BaPdNiAl5 (space group Imm2) by r2SCAN => crystallographic density D<sub>x</sub> 4.758 g cm⁻³, mean nearest-neighbour (NN) spacing 2.544 angstrom, lattice parameter a 4.121 angstrom, cell parameter along the b axis 7.236 angstrom, unit-cell parameter c 10.24 angstrom, mean distance d<sub>avg</sub> of the 7 nearest atoms from the Pd site 2.545 angstrom
NaCuZrTe3 (space group Cmcm) by r2SCAN => crystallographic density D<sub>x</sub> 5.708 g cm⁻³, mean nearest-neighbour (NN) spacing 2.761 angstrom, lattice parameter a 4.080 angstrom, cell parameter along the b axis 14.68 angstrom, unit-cell parameter c 10.89 angstrom, mean distance between the Te site and its first-shell neighbors 2.597 angstrom
AsFe (space group P6<sub>3</sub>/mmc) by PBEsol (remark: not the ground state) => crystallographic density D<sub>x</sub> 8.043 g cm⁻³, mean nearest-neighbour (NN) spacing 2.399 angstrom, lattice parameter a 3.587 angstrom, unit-cell parameter c 4.846 angstrom, mean distance d<sub>avg</sub> of the 8 nearest atoms from the Fe site 2.405 angstrom; vs experiment: AsFe (Pnma): density 7.83 g/cm³
Cu<sub>4</sub>Ni<sub>3</sub>Pt (space group P2/m) by r2SCAN => crystallographic density D<sub>x</sub> 11.10 g cm⁻³, mean nearest-neighbour (NN) spacing 2.500 angstrom, lattice parameter a 5.134 angstrom, cell parameter along the b axis 2.598 angstrom, unit-cell parameter c 7.014 angstrom, conventional unit cell angle β 90.04 °
La<sub>4</sub>O<sub>11</sub>Ta<sub>2</sub> (space group P-1) by r2SCAN => crystallographic density D<sub>x</sub> 7.354 g cm⁻³, mean nearest-neighbour (NN) spacing 2.105 angstrom, lattice parameter a 6.548 angstrom, cell parameter along the b axis 7.836 angstrom, unit-cell parameter c 10.15 angstrom, mean distance between the La site and its first-shell neighbors 2.415 angstrom
CdCu<sub>2</sub>GeS<sub>3</sub>Se (space group P1), P1 atomic arrangement with 67% mixed pairs by HSE06 => crystallographic density D<sub>x</sub> 4.827 g cm⁻³, mean nearest-neighbour (NN) spacing 2.317 angstrom
IrNi<sub>7</sub> (space group Fm-3m), uniaxial strain ε = +3% along [001] by PBEsol => crystallographic density D<sub>x</sub> 11.35 g cm⁻³, mean nearest-neighbour (NN) spacing 2.465 angstrom, distance from iridium to the closest atom in its first coordination shell 2.465 angstrom, d<sub>max</sub> from Ir to its first coordination shell 2.516 angstrom, mean ε<sub>trans</sub> -1.043 %
IrPd<sub>3</sub> (space group Pm-3m) by r2SCAN => crystallographic density D<sub>x</sub> 14.43 g cm⁻³, mean nearest-neighbour (NN) spacing 2.751 angstrom, lattice parameter a 3.890 angstrom, mean distance d<sub>avg</sub> of the 12 nearest atoms from the Pd site 2.751 angstrom
GaSb (space group P4<sub>2</sub>/mnm) by r2SCAN => crystallographic density D<sub>x</sub> 5.206 g cm⁻³, mean nearest-neighbour (NN) spacing 2.644 angstrom, lattice parameter a 7.499 angstrom, unit-cell parameter c 4.344 angstrom, mean distance d<sub>avg</sub> of the 4 nearest atoms from the Ga site 2.664 angstrom; vs experiment: GaSb (sphalerite, F-43m): density 5.619 g/cm³
CaOsPtSi2 (space group I-4m2) by r2SCAN => crystallographic density D<sub>x</sub> 9.430 g cm⁻³, mean nearest-neighbour (NN) spacing 2.561 angstrom, lattice parameter a 4.108 angstrom, unit-cell parameter c 10.05 angstrom, mean distance d<sub>avg</sub> of the 4 nearest atoms from the Os site 2.411 angstrom
In<sub>7</sub>Te (space group Fm-3m), uniaxial strain ε = +1.5% along [110] by r2SCAN (remark: doubtful: the k-mesh, or the interpolation on it, may be too coarse) => crystallographic density D<sub>x</sub> 6.927 g cm⁻³, mean nearest-neighbour (NN) spacing 3.392 angstrom, distance from indium to the closest atom in its first coordination shell 3.392 angstrom, d<sub>max</sub> from In to its first coordination shell 3.451 angstrom, mean ε<sub>trans</sub> -0.536 %
ilmenite-type O<sub>3</sub>SnZn (space group R-3) by PBEsol => crystallographic density D<sub>x</sub> 6.729 g cm⁻³, mean nearest-neighbour (NN) spacing 2.033 angstrom, lattice parameter a 5.315 angstrom, unit-cell parameter c 14.04 angstrom, mean distance d<sub>avg</sub> of the 6 nearest atoms from the Zn site 2.157 angstrom; vs experiment: a = 5.284, c = 14.091 Å (powder, X-ray diffraction)
Sr2Ag4Si3 (space group I-4m2) by r2SCAN => crystallographic density D<sub>x</sub> 5.754 g cm⁻³, mean nearest-neighbour (NN) spacing 2.708 angstrom, lattice parameter a 4.426 angstrom, unit-cell parameter c 20.36 angstrom, mean distance between the Ag site and its first-shell neighbors 2.569 angstrom
Cu<sub>2</sub>GaO<sub>2</sub>Se<sub>2</sub>Y (space group P4mm) by r2SCAN => crystallographic density D<sub>x</sub> 6.312 g cm⁻³, mean nearest-neighbour (NN) spacing 2.269 angstrom, lattice parameter a 3.765 angstrom, unit-cell parameter c 8.828 angstrom, mean distance d<sub>avg</sub> of the 4 nearest atoms from the Ga site 2.021 angstrom
CoRhNi4Zn2C2 (space group I4/mmm) by r2SCAN => crystallographic density D<sub>x</sub> 8.510 g cm⁻³, mean nearest-neighbour (NN) spacing 2.029 angstrom, lattice parameter a 5.312 angstrom, unit-cell parameter c 7.625 angstrom, mean distance d<sub>avg</sub> of the 2 nearest atoms from the Rh site 1.992 angstrom
Co<sub>2</sub>ScSi<sub>2</sub> (space group I4/mmm) by PBEsol => crystallographic density D<sub>x</sub> 5.492 g cm⁻³, mean nearest-neighbour (NN) spacing 2.351 angstrom, lattice parameter a 3.728 angstrom, unit-cell parameter c 9.529 angstrom, mean distance d<sub>avg</sub> of the 16 nearest atoms from the Sc site 2.957 angstrom
Hf5FeAg4 (space group P4/mmm) by PBEsol => crystallographic density D<sub>x</sub> 12.67 g cm⁻³, mean nearest-neighbour (NN) spacing 2.868 angstrom, lattice parameter a 3.056 angstrom, unit-cell parameter c 19.36 angstrom, mean distance between the Hf site and its first-shell neighbors 3.058 angstrom
In<sub>2</sub>Zn (space group Fm-3m) by r2SCAN => crystallographic density D<sub>x</sub> 7.002 g cm⁻³, mean nearest-neighbour (NN) spacing 2.832 angstrom, lattice parameter a 6.541 angstrom, mean distance d<sub>avg</sub> of the 8 nearest atoms from the Zn site 2.832 angstrom
Au<sub>3</sub>Ni<sub>2</sub>Y<sub>3</sub> (space group P-62m) by r2SCAN => crystallographic density D<sub>x</sub> 10.16 g cm⁻³, mean nearest-neighbour (NN) spacing 2.759 angstrom, lattice parameter a 7.053 angstrom, unit-cell parameter c 3.699 angstrom, mean distance d<sub>avg</sub> of the 10 nearest atoms from the Au site 2.996 angstrom
WOs3P6Sb2 (space group Cm) by r2SCAN => crystallographic density D<sub>x</sub> 9.904 g cm⁻³, mean nearest-neighbour (NN) spacing 2.365 angstrom, lattice parameter a 11.15 angstrom, cell parameter along the b axis 3.397 angstrom, unit-cell parameter c 10.48 angstrom, conventional unit cell angle β 90.95 °
AuNi<sub>2</sub> (space group P-3m1) by r2SCAN => crystallographic density D<sub>x</sub> 13.12 g cm⁻³, mean nearest-neighbour (NN) spacing 2.497 angstrom, lattice parameter a 2.708 angstrom, unit-cell parameter c 6.267 angstrom, mean distance d<sub>avg</sub> of the 12 nearest atoms from the Ni site 2.632 angstrom
HfSe<sub>6</sub>SnZr (space group P3m1) by r2SCAN => crystallographic density D<sub>x</sub> 6.335 g cm⁻³, mean nearest-neighbour (NN) spacing 2.766 angstrom, lattice parameter a 4.650 angstrom, unit-cell parameter c 12.07 angstrom, mean distance between the Se site and its first-shell neighbors 3.129 angstrom
GaInMgSe<sub>4</sub> (space group R3m) by r2SCAN => crystallographic density D<sub>x</sub> 4.805 g cm⁻³, mean nearest-neighbour (NN) spacing 2.524 angstrom, lattice parameter a 4.044 angstrom, unit-cell parameter c 38.41 angstrom, mean distance between the Se site and its first-shell neighbors 2.667 angstrom
La<sub>5</sub>O<sub>12</sub>Si<sub>2</sub> (space group C2/m) by r2SCAN => crystallographic density D<sub>x</sub> 5.742 g cm⁻³, mean nearest-neighbour (NN) spacing 2.080 angstrom, lattice parameter a 12.64 angstrom, cell parameter along the b axis 5.809 angstrom, unit-cell parameter c 7.773 angstrom, conventional unit cell angle β 107.2 °
Pb<sub>8</sub>S<sub>5</sub>Se<sub>3</sub> (space group Cm), Cm atomic arrangement with 50% mixed pairs by r2SCAN => crystallographic density D<sub>x</sub> 7.702 g cm⁻³, mean nearest-neighbour (NN) spacing 3.001 angstrom, lattice parameter a 18.66 angstrom, cell parameter along the b axis 4.279 angstrom, unit-cell parameter c 14.19 angstrom, conventional unit cell angle β 128.5 °
Bi<sub>2</sub>Ca<sub>2</sub>S<sub>7</sub> (space group Imma) by r2SCAN => crystallographic density D<sub>x</sub> 4.321 g cm⁻³, mean nearest-neighbour (NN) spacing 2.614 angstrom, lattice parameter a 10.38 angstrom, cell parameter along the b axis 10.67 angstrom, unit-cell parameter c 10.03 angstrom, mean distance d<sub>avg</sub> of the 8 nearest atoms from the Ca site 2.975 angstrom
Ni<sub>2</sub>SSe (space group Cmmm) by r2SCAN => crystallographic density D<sub>x</sub> 5.546 g cm⁻³, mean nearest-neighbour (NN) spacing 2.255 angstrom
AsBa<sub>2</sub>BiCu<sub>2</sub> (space group Pmma) by r2SCAN => crystallographic density D<sub>x</sub> 6.761 g cm⁻³, mean nearest-neighbour (NN) spacing 2.836 angstrom
C<sub>8</sub>H<sub>10</sub>P<sub>2</sub> (space group P2<sub>1</sub>/c) by r2SCAN+D3(BJ) => crystallographic density D<sub>x</sub> 1.268 g cm⁻³, mean nearest-neighbour (NN) spacing 1.175 angstrom, lattice parameter a 6.469 angstrom, conventional unit cell angle β 113.7 °, mean distance between the P site and its first-shell neighbors 1.546 angstrom
Pb2TeSe6 (space group C2/m) by r2SCAN+rVV10 => crystallographic density D<sub>x</sub> 6.752 g cm⁻³, mean nearest-neighbour (NN) spacing 2.710 angstrom, lattice parameter a 13.81 angstrom, cell parameter along the b axis 4.014 angstrom, unit-cell parameter c 9.011 angstrom, conventional unit cell angle β 90.05 °
Sr4Au3Sn (space group Pmm2) by PBEsol => crystallographic density D<sub>x</sub> 7.386 g cm⁻³, mean nearest-neighbour (NN) spacing 3.082 angstrom, lattice parameter a 4.374 angstrom, cell parameter along the b axis 4.684 angstrom, unit-cell parameter c 11.63 angstrom, mean distance d<sub>avg</sub> of the 2 nearest atoms from the Au site 2.885 angstrom
Cu<sub>2</sub>S<sub>3</sub>Zr (space group Cc) by PBEsol => crystallographic density D<sub>x</sub> 4.514 g cm⁻³, mean nearest-neighbour (NN) spacing 2.285 angstrom, lattice parameter a 6.529 angstrom, cell parameter along the b axis 11.19 angstrom, unit-cell parameter c 6.718 angstrom, conventional unit cell angle β 109.4 °